Task: estimate the r2SCAN result for the (100) surface of Cr2RhO6 [Cmmm].
Answer: work function 6.2 eV

Task: estimate the r2SCAN+U result for Li2NiCoO4 [P-1].
Answer: density 4.97 g/cm³

Task: estimate the r2SCAN+rVV10 result for Hf₆Sc₁₆CsTe₃₆ [P2/m, No. 10].
Answer: bulk modulus 20 GPa

Q: What does r2SCAN+rVV10 give for the (001) surface of Cs2Co3Ga13 [Pmma] (no spin)?
A: The surface energy is 0.4 J/m².

Q: What does r2SCAN give for W₅Sc₂B₇ [Cmcm, No. 63]?
A: The density is 11.88 g/cm³, the energy above competing phases is 63 meV/atom, the cohesive energy is 7.06 eV/atom and the states at Fermi level is 0.20 per eV per atom.

Task: estimate the r2SCAN result for the (111) surface of Pd3Pb [Pm-3m].
Answer: work function 4.5 eV

Q: What does r2SCAN+rVV10 give for Rb2MgI2Cl2 [I4/mmm]?
A: The density is 3.74 g/cm³, the energy above competing phases is -11 meV/atom and the cohesive energy is 3.23 eV/atom.

Task: estimate the r2SCAN result for GaHoO₃ [Ia3̄, No. 206].
Answer: shear modulus 79 GPa and Young's modulus 205 GPa

Q: What does r2SCAN+rVV10 give for NaCl-type ScS?
A: The shear modulus is 62 GPa and the Young's modulus is 156 GPa.

Q: What does HSE06 give for Gd3BiO6 [R-3]?
A: The computed least direct gap is 4.21 eV.

Task: estimate the G0W0 with spin-orbit coupling result for BiYO₄ [P2/c, No. 13].
Answer: computed band gap 2.3 eV

Task: estimate the r2SCAN result for the (111) facet of Cu₃Ni [Pm3̄m, No. 221].
Answer: adsorption energy of whole H2S in r2SCAN -0.81 eV

Task: estimate the r2SCAN result for helium at an interstitial site (Heᵢ) in ordered Hf₀.₇₅Zr₂.₂₅O [R32, No. 155].
Answer: change of the cell's net moment with one He atom added 0.00 μB

Task: estimate the r2SCAN result for Ga₂Fe₆B [P6̄2m, No. 189].
Answer: computed band gap 0.0 eV

Q: What does r2SCAN+U+rVV10 give for CuGa₂Se₄O₁₂ [P2₁/c, No. 14] (remark: the magnetic order is undecided)?
A: The net moment is 0.0 μB per atom.

Task: estimate the r2SCAN result for CoAcSi [P2₁3, No. 198].
Answer: net moment 0.0 μB per atom

Q: What does r2SCAN0 give for Nb4O5 [I4/m]?
A: The computed band gap is 0.0 eV.

Q: What does r2SCAN+rVV10 give for AlB2 [P6/mmm] (face: (0 0 1))?
A: The share of the equilibrium shape on {0001} is 21 %.

Q: What does the study of doping limits (r2SCAN, against HSE06's band edges) give for ordered Mg₀.₂₅Zn₀.₇₅Te [I4̄2m, No. 121]?
A: The p-type doping limit above the valence-band top is -0.27 eV, the n-type doping limit below the conduction-band bottom is 0.33 eV and the higher doping limit is 0.33 eV.

Task: estimate the r2SCAN result for Ti₁₆BaN₂₀ [R3̄m, No. 166].
Answer: density 4.51 g/cm³, energy above competing phases 44 meV/atom, cohesive energy 6.40 eV/atom and states at Fermi level 0.22 per eV per atom

Task: estimate the r2SCAN result for the (101̄6) facet of Ti₃C [P3̄m1, No. 164].
Answer: work function 3.5 eV

Task: estimate the r2SCAN result for V₃Cr₂Sc₃Co₄O₁₆ [P1, No. 1].
Answer: shear modulus 66 GPa and Young's modulus 177 GPa

Q: What does r2SCAN+rVV10 give for CuSiTe [P-3m1]?
A: The volume is 23 Å³ per atom.

Q: What does r2SCAN+rVV10 give for the (112̄0) facet of Zn₂GeTe₄ [P3̄m1, No. 164]?
A: The work function is 5.0 eV.

Q: What does r2SCAN+rVV10 give for VCu₃Te₂S₂ [Cmm2, No. 35]?
A: The density is 5.32 g/cm³, the energy above competing phases is 18 meV/atom and the cohesive energy is 4.05 eV/atom.

Q: What does r2SCAN give for Cd₆ZnS₇HCl [Pmn2₁, No. 31]?
A: The density is 4.33 g/cm³, the energy above competing phases is 24 meV/atom and the cohesive energy is 2.82 eV/atom.

Task: estimate the HSE06 result for CuPt-ordered GaAs₀.₅P₀.₅ [R3m, No. 160].
Answer: computed least direct gap 1.81 eV, computed band gap with spin-orbit coupling 1.71 eV, density 4.71 g/cm³ and energy above competing phases 11 meV/atom
Experimentally, GaAs0.5P0.5 (alloy, F-43m) has a band gap of 2.0 eV (300 K). Experimentally, GaAs0.5P0.5 (alloy, F-43m) has a smallest direct gap of 2.04 eV (polycrystal, 1e+17 carriers per cm³, 300 K, electroreflectance).

Task: estimate the PBEsol result for SnIr₁₈Ti₁₇ [P4/mmm, No. 123].
Answer: density 13.78 g/cm³, energy above competing phases 15 meV/atom and states at Fermi level 0.76 per eV per atom

Task: estimate the r2SCAN result for the (001) facet of GaMo₂B₂ [Pmmn, No. 59].
Answer: work function 4.0 eV

Q: What does r2SCAN give for In₂TeS₂ [R3̄m, No. 166]?
A: The bulk modulus is 27 GPa.

Q: What does r2SCAN+U+rVV10 give for TcMoCsO₇ [Cmc2₁, No. 36]?
A: The net moment is 0.0 μB per atom.

Task: estimate the r2SCAN result for Ti₃HfGeSi₇ [P1̄, No. 2].
Answer: net moment 0.0 μB per atom